Computed values

crystal	space group	case	expt.	theory	remark	result
TaV₄Mo	F4̄3m, #216	Nb(V), site fraction 1/16	-	rev-vdW-DF2	doubtful: the average over energy may be far from the value at the Fermi level itself, and can even change the other way	D(E) averaged from about 0.4 eV below to about 0.4 eV above E_F 0.704 states/eV per atom
rock-salt PbTe	Fm3̄m, #225	(001) face, 19.7 Å thick layer	PbTe (Fm-3m): ionisation energy = 5 eV (photoemission threshold)	r²SCAN+rVV10	-	ionization energy 4.87 eV
Ru₃RhAl₄	Im3̄m, #229	Cu(Rh), site fraction 1/4	-	DFT (r2SCAN)	-	unit-cell parameter a 5.956 angstrom; ⟨d_NN⟩ (dopant site, 8-fold coordination) 2.614 angstrom; atomic volume change ΔΩ/Ω_0 -0.167 %
Hg₆Si₂O₇	-	atomically thin sheet	-	DFT (PBEsol)	-	electron affinity χ 3.57 eV
zinc-blende Si₀.₅Ge₀.₅	-	(110) face, d_slab = 9.8 Å, hydrogen termination	-	DFT (r2SCAN)	-	theoretical lowest direct band-gap energy E_dir 1.310 eV
stishovite (SiO2)	P42/mnm	(100) surface, 10.6 Å film	SiO2 (phase not stated): electron affinity = 0.9 eV	HSE06@PBE	-	electron affinity χ 3.47 eV
CoCu3	Cmcm	(001) surface, 7.0 Å film	-	MEAM (force field)	-	E_surf 1.49 J/m2
black As	-	-	-	PBE+D3(BJ)	-	D(E) averaged from about 0.4 eV below to about 0.4 eV above E_F 0.126 states/eV per atom
CaBiS₂F	-	Br(S) (4-fold site) in a sheet, 12.5% Br-doped	-	WC	doubtful	vacuum work function 5.29 eV
MgCdZnTe₃	P6₃mc, #186	-	-	DFT (PBEsol)	-	Θ_D (elastic) 179.4 K
HfNbC₂	R3̄m, #166	neutral Oᵢ, 28 atoms per supercell, pure elements as reference	-	MACE-MPA-0 (machine-learned potential)	-	E_f 1.15 eV
3R-WS₂	R3m, #160	atomically thin sheet, 3-layer slab	WS2 (R3m): optical gap = 1.95 eV (film, 1 layer, 295 K, micro-photoluminescence peak)	r²SCAN+D3(BJ)	-	theoretical band gap E_g 1.33 eV
ordered In₀.₅Ga₀.₅Te	P6₃mc, #186	atomically thin sheet, layer count 1	-	r²SCAN+D3(BJ)	-	⟨d_NN⟩ 2.684 angstrom; thickness d from the bottommost to the topmost atom 5.269 angstrom; unit-cell parameter a 4.184 angstrom
ordered W₀.₅Mo₀.₅Si₂	Cmmm, #65	neutral Va(Si) (next to 2 Mo, 5 Si and 3 W), 36 atoms per supercell, pure elements as reference	-	rSCAN	doubtful: it includes the strain energy of another functional's geometry	E_f 2.91 eV
CaSO4	Pmn21	neutral S vacancy, 24-atom cell	-	vdW-DF-cx	-	net spin magnetization integrated over the cell 6 μ_B; max. atomic spin moment m_s 1.729 μ_B
CdHfCl₆	R3, #146	-	-	MACE-MPA-0+D3(BJ) (machine-learned potential)	-	ΔH_f -1.78 eV per atom
CsCl-type BeNi	-	-	-	SevenNet-0 (machine-learned potential)	-	mean atomic volume 8.8 Å3/atom
ordered Sc₀.₄In₀.₄Al₀.₂N	R3m, #160	-	-	DFT (PBE)	-	theoretical largest gap near E_F 0.992 eV; theoretical HOMO-LUMO energy gap ΔE_HL 0.992 eV
ordered Al₀.₂₅Ga₀.₇₅N	P3m1, #156	-	-	PET-OMat-S (machine-learned potential)	-	mean atomic volume 11.5 Å3/atom
ordered Sn₀.₂₅Si₀.₂₅Ge₀.₅	P3m1, #156	In(Sn), 25% In-doped	-	LAK	-	D(E) averaged from about 0.4 eV below to about 0.4 eV above E_F 0.126 states/eV per atom
Co	Fd3̄m, #227	(111) face, 13.2 Å thick layer	Co (Fm-3m): mean surface energy = 2.282 J/m² (high temperature, near melting point)	DFT (PBEsol)	-	E_surf 2.80 J/m2
Hf2ZrS4Se2	C2/m	sheet, 1 layer	-	DFT (r2SCAN)	-	ionization energy 6.31 eV
MoAl₅	P6₃22, #182	Si(Al) (site 2 of 3), site fraction 1/30	-	DFT (r2SCAN)	-	unit-cell parameter a 4.861 angstrom; c-axis length 8.813 angstrom; ⟨d_NN⟩ (dopant site, 12-fold coordination) 2.762 angstrom; atomic volume change ΔΩ/Ω_0 -0.482 %
In₃AsSb₂	P3m1, #156	neutral Va(In) (next to 1 As and 3 Sb), 24-atom supercell	-	DFT (PBEsol)	-	mean radial displacement of the defect's first coordination shell (positive outward) -0.463 angstrom; largest atomic shift in the host crystal 0.477 angstrom